Formula; Symmetry; System; Functional; Result; experiment
Ni; Fm-3m; at 3 GPa; PBEsol; V/N 10 Å3/atom; Ni (Fm-3m) at ambient pressure: volume = 10.94 Å³/atom (diffraction)
CoNa₃O₃; No. 217; under uniaxial strain of -0.75% in the [001] direction; PBE; "crystallographic density D_x 2.643 g/cm3; mean nearest-neighbor separation 2.029 angstrom; shortest center-to-vertex distance in the Co coordination polyhedron 1.785 angstrom; longest Co–X distance (X = first-shell neighbor) 1.787 angstrom; average lateral strain 0.224 %"; -